We ran r2SCAN meta-GGA on monoclinic zirconium trisulphide (ZrS<sub>3</sub>) (space group P2<sub>1</sub>/m) and found that its harmonic mean of the directional hole effective masses is 0.727 mₑ. Measurements on it find a hole mass of 0.87 m_e (along b, nano-ARPES).
When TaPt6Pb (space group P4/mmm) is calculated with HSE06 hybrid DFT, the heat of formation is -0.55 eV/atom.
When monoclinic Re<sub>5</sub>Sc (space group C2/m) is calculated with r2SCAN meta-GGA, the average distance from the Re site to its first coordination shell is 2.866 angstrom.
We ran DFT (PBEsol) on TiNbCo2Cu (space group Pmc21) and found that its average DOS within approximately ±0.4 eV of the Fermi level is 0.862 states/eV per atom.
When rhombohedral Al<sub>3</sub>N<sub>4</sub>Sc (space group R3m) ((11-20) in-plane biaxial strain of -0.75%) is calculated with DFT (PBEsol), the harmonic mean of the directional hole effective masses is 1.063 mₑ, the E(ε) − E(0) is 1.591 meV atom⁻¹ and the mean in-plane normal stress in the tension-positive convention is -2.848 GPa.
When rhombohedral Ge<sub>4</sub>Ti<sub>7</sub> (space group R-3m) is calculated with DFT (PBEsol), the theoretical band-gap energy is 0.00 eV.
We ran DFT (PBEsol) on ZrMnPt2 (space group P4/mmm) and found that its heat of formation is -0.76 eV/atom.
When Ti4PbSb (space group P-6m2) is calculated with DFT-LDA, the average DOS within approximately ±0.2 eV of the Fermi level is 1.179 states/eV per atom.
We ran SevenNet-l3i5 (machine-learned potential) on tetragonal Pt<sub>8</sub>Sn (space group I4/mmm) and found that its heat of formation is -0.15 eV/atom.
We ran r²SCAN+D4 on monoclinic C<sub>2</sub>CuN<sub>2</sub>Se<sub>2</sub> (space group C2/m) (under 1 GPa pressure) and found that its electron spin polarization in an energy window around E<sub>F</sub> is -9.56 %.
We ran DFT (PBEsol) on tetragonal BNi<sub>2</sub>Rh<sub>4</sub>Ti<sub>2</sub> (space group I4/mmm) (ε_[110] = -1%, uniaxial) and found that its average DOS within approximately ±0.2 eV of the Fermi level is 0.633 states/eV per atom, its E(ε) − E(0) is 0.899 meV atom⁻¹ and its uniaxial tensile stress (negative in compression) is -2.443 GPa.
When monoclinic MoNb<sub>2</sub>Te<sub>6</sub> (space group C2/m) ((100) in-plane biaxial strain of +1%) is calculated with rev-vdW-DF2, the V/N is 26.8 Å³/atom.
We ran PET-OMat-S (machine-learned potential) on tetragonal Ba<sub>2</sub>O<sub>6</sub>ScTa (space group P4/mmm) (ε_[001] = -0.5%, uniaxial) and found that its E(ε) − E(0) is 0.217 meV atom⁻¹ and its uniaxial tensile stress (negative in compression) is -0.974 GPa.
When calcite-type gallium orthoborate (space group R-3c) is calculated with r2SCAN meta-GGA, the absorption edge at α = 10 μm⁻¹ is 6.827 eV, the optical reflectivity at a wavelength of 589 nm is 8.770 %, the n(589 nm) is 1.841, the imaginary part of the refractive index at 589 nm is 0.000, the n(193 nm) is 2.186 and the imaginary part of the refractive index at 193 nm is 0.093.
When rhombohedral C<sub>3</sub>Cr<sub>2</sub>Ti<sub>2</sub> (space group R-3m) (fixed Ti<sub>2</sub>Mo<sub>2</sub>C<sub>3</sub> cell) is calculated with r2SCAN meta-GGA, the electron spin polarization in an energy window around E<sub>F</sub> is 41.67 % and the largest atomic spin magnetic moment is 2.109 μB.
We ran DFT (PBEsol) on CuIr7 (space group Fm-3m) (-2% biaxial strain in the (001) plane) and found that its E(ε) − E(0) is 18.96 meV atom⁻¹ and its mean in-plane normal stress in the tension-positive convention is -11.41 GPa.